DFT results

crystal & space group & functional & result & lab value \\
\hline
Mg$_2$ScZn & Pmma & DFT (r2SCAN) & magnetic moment 0.00 Bohr magnetons per atom & - \\
O$_2$Y$_2$Zn & I4/mmm & linear response in r²SCAN & electron-phonon coupling parameter λ$_{el}$-ph 0.31 & - \\
CdGaSbTe & Pca21 & r²SCAN+rVV10 & modulus of elasticity in shear 22 GPa; E-modulus 56 GPa & - \\
ErNi2Si2 & I4/mmm & DFT (r2SCAN) & atomic volume 14.5 Å³/atom & volume 14.84 Å³/atom (295 K, diffraction) \\